Calculated properties

In the lab, unstrained ZnS (sphalerite, F-43m) shows a band gap of 3.6 eV. We ran DFT (LDA) on zinc-blende ZnS (+1.2% (001) biaxial strain) and found that its calculated smallest direct gap is 2.023 eV.

When La₂MgO₆Ti in R-3 is calculated with r²SCAN+rVV10, the calculated smallest direct gap is 3.672 eV.

We ran DFT-PBEsol on SnGeTe2 in R3m (+1% biaxial strain in the (0001) plane) and found that its calculated smallest direct gap is 0.319 eV.

We ran PBE0@PBE on TlGaSeTe in C2 and found that its calculated smallest direct gap is 1.613 eV.

We ran LAK on HfSnSi2O8 in Immm and found that its calculated smallest direct gap is 3.602 eV.

When KNaSeO4 in P-3m1 is calculated with DFT-PBEsol, the calculated smallest direct gap is 3.666 eV.

We ran DFT-PBEsol on ilmenite-type zinc metasilicate in R-3 and found that its calculated smallest direct gap is 3.738 eV.

We ran HSE06@PBE on ordered W₀.₅Mo₀.₅SeTe in P3m1 (+2.25% (0001) biaxial strain) (remark: doubtful: the step to a band edge, which was taken from another method's bands, may not hold here) and found that its calculated smallest direct gap is 0.775 eV.

When Ge₂SbScSe₅ in P3m1 is calculated with DFT (LDA), the calculated smallest direct gap is 0.569 eV.

We ran DFT-r2SCAN on GaAlAsSb in R3m and found that its calculated smallest direct gap is 0.875 eV.

As measured, Zr0.5Ti0.5O2 (alloy, Pbcn) has a band gap of 3.65 eV (diffuse reflectance at room temperature). When ordered Zr₀.₅Ti₀.₅O₂ in P-3m1 is calculated with DFT (LDA), the calculated smallest direct gap is 2.432 eV.

In experiments on InSe (rhombohedral, R3m) at ambient pressure, the smallest direct gap is 1.35 eV. We ran PBE+D3(BJ) on rhombohedral indium(II) selenide (at 1.5 gigapascals) and found that its calculated smallest direct gap is 0.353 eV.

We ran DFT-HSE06 on PbSi2C3 in P3m1 and found that its calculated smallest direct gap is 1.674 eV.

We ran DFT (LDA) on As₅In₆Sb in P3m1 (-3% (11-20) biaxial strain) (remark: doubtful: the gap is so narrow that the bands may be crossed or inverted) and found that its calculated smallest direct gap is 0.060 eV.

When CN₄Si₂ in Aea2 (-1.2% (001) biaxial strain) is calculated with GLLB-SC, the calculated smallest direct gap is 7.250 eV.

In experiments on unstrained ZnSe0.5Te0.5 (alloy, F-43m), the band gap is 2.3 eV. We ran PBE0@PBE on ordered ZnSe₀.₅Te₀.₅ in R3m (uniaxial strain ε = -1% along [0001]) and found that its calculated smallest direct gap is 2.135 eV.

When LiNbO3 (R3c) at ambient pressure is measured, the smallest direct gap is 4.3 eV (single crystal, 298 K, direct transition). We ran DFT-PBE on lithium metaniobate in R-3c (at 12 gigapascals) and found that its calculated smallest direct gap is 2.789 eV.

In experiments on ZnO (P63mc), the band gap is 3.37 eV (wurtzite, bulk). We ran GW (G₀W₀@LDA) on wurtzite zinc monoxide and found that its calculated smallest direct gap is 2.428 eV.

We ran GW (G₀W₀@PBE) on zinc-blende Si₀.₅Ge₀.₅ and found that its calculated smallest direct gap is 2.141 eV.

We ran DFT-r2SCAN on C₂CsLuO₆ in C2/c (uniaxial strain ε = +2% along [100]) and found that its calculated smallest direct gap is 5.236 eV.

We ran DFT-r2SCAN on a 2D sheet of BiSSbTe₂ (+4.5% in-plane biaxial strain) and found that its calculated smallest direct gap is 1.066 eV.

When ordered Sn₀.₅Ge₀.₂₅Si₀.₂₅O₂ in Cmm2 is calculated with HSE03, the calculated smallest direct gap is 3.059 eV.

When aluminum orthotantalate in P2/c is calculated with DFT-HSE06, the calculated smallest direct gap is 5.468 eV.

We ran PBE0@PBE on N₈Si₅Zr in I-4 (lattice fixed to that of GeSi₅N₈) and found that its calculated smallest direct gap is 5.678 eV.